| crystal | symmetry | case | method | remark | result | experiment |
|---|---|---|---|---|---|---|
| MnGa2S4 | I-4 | Zn substituting for Ga (site 2 of 2), 25% Zn | PBE | - | computed largest energy gap near the Fermi level 0.629 eV; computed energy gap between occupied and unoccupied states 0.000 eV | undoped MnGa2S4 (I-4): band gap = 3.47 eV (single crystal, in the basal plane, spectroscopic ellipsometry) |
| ordered Mg0.5Zn0.5O | P3m1 | Zn-site Fe, 1 in every 9 substituted | AM05 | doubtful: the moment doesn't fit the electron count, so bands are partly filled on this k-mesh | computed largest energy gap near the Fermi level 1.131 eV; computed energy gap between occupied and unoccupied states 0.000 eV | Mg0.5Zn0.5O (alloy, P63mc): band gap = 4.5 eV (film) |
| rutile-type silicon dioxide | - | - | PBE | - | computed largest energy gap near the Fermi level 5.247 eV; computed energy gap between occupied and unoccupied states 5.247 eV | optical gap = 8.75 eV (single crystal, 290 K, optical absorption threshold) |
| Al5GaP2Sb4 | Cm | neutral Ga self-interstitial, calculated in a cell of 36 atoms | PBE | - | computed largest energy gap near the Fermi level 0.548 eV; computed energy gap between occupied and unoccupied states 0.000 eV | - |
| manganese dioxide | P4_2nm | neutral Mn-site vacancy, calculated in a cell of 36 atoms | r2SCAN | - | computed largest energy gap near the Fermi level 0.560 eV; computed energy gap between occupied and unoccupied states 0.000 eV | undoped MnO2 (β, P42/mnm): band gap = 0.26 eV |
| B4P3N | P-43m | P-site Se, 1 in every 12 substituted | GFN1-xTB (tight binding) | - | computed largest energy gap near the Fermi level 1.700 eV; computed energy gap between occupied and unoccupied states 0.000 eV | - |
| Al3PAsSb | P3m1 | neutral Al-site vacancy (next to 3 As and 1 Sb), calculated in a cell of 24 atoms | HSE03 | doubtful: the moment doesn't fit the electron count, so bands are partly filled on this k-mesh | computed largest energy gap near the Fermi level 0.805 eV; computed energy gap between occupied and unoccupied states 0.000 eV; total spin magnetic moment of the cell 0.501 μ_B; largest local magnetic moment (spin contribution) 0.152 μ_B | - |
| ordered Al0.25Ga0.75P | P-43m | Al-site Cd, 1 in every 4 substituted | PBEsol | - | computed largest energy gap near the Fermi level 1.423 eV; computed energy gap between occupied and unoccupied states 0.000 eV | - |
| Ca2H2ClBr | P4mm | Cl-site Se, 1 in every 4 substituted | HSE06 | - | computed largest energy gap near the Fermi level 2.821 eV; computed energy gap between occupied and unoccupied states 1.009 eV; total spin magnetic moment of the cell 0.999 μ_B; largest local magnetic moment (spin contribution) 0.457 μ_B | - |
| rhombohedral LaAlO3 | R-3c | neutral La-on-Al antisite, 40-atom cell | r2SCAN | - | computed largest energy gap near the Fermi level 4.849 eV; computed energy gap between occupied and unoccupied states 4.849 eV | undoped LaAlO3 (perovskite, R-3c): band gap = 5.6 eV |
| ordered SnS1.25Se0.75 | P1 | neutral Se antisite on the S site (site 1 of 5), calculated in a cell of 24 atoms | PBEsol+D3 | - | computed largest energy gap near the Fermi level 0.470 eV; computed energy gap between occupied and unoccupied states 0.470 eV | undoped SnS1.25Se0.75 (alloy, P-3m1): optical gap = 1.71 eV (300 K, piezoreflectance) |
| Al8As7Bi | Pmm2 | - | TPSS | - | computed largest energy gap near the Fermi level 0.600 eV; computed energy gap between occupied and unoccupied states 0.600 eV | - |